First-principles data

In the lab, TiTe2 (P-3m1) shows a volume of 26.76 Å³/atom (diffraction). r2SCAN+D3(BJ) predicts that TiTe2 in P63/mmc has a cell volume per atom of 27.8 Å^3/atom. PBEsol predicts that Hf4AlC3 in P63/mmc (under biaxial strain of +0.5% in the (11-20) plane) has a cell volume per atom of 14.5 Å^3/atom. GFN1-xTB (tight binding) gives Pb4SnSe2Te3 in R-3m (+2.25% biaxial strain in the (0001) plane) a cell volume per atom of 27.8 Å^3/atom. PBEsol predicts that CaPbTe2 in P4/mmm has a cell volume per atom of 32.5 Å^3/atom. MACE-MPA-0 (machine-learned potential) predicts that In2Zr2Se3S3 in Pm has a cell volume per atom of 24.4 Å^3/atom. PBEsol gives Y3NiAg2 in P4/mmm a cell volume per atom of 21.4 Å^3/atom. PBEsol gives Ag2Zn3Ga3 in R32 a cell volume per atom of 15.8 Å^3/atom. MACE-MPA-0 (machine-learned potential) gives PdNi3B2 in Fmm2 (-1% uniaxial strain along [100]) a cell volume per atom of 9.6 Å^3/atom.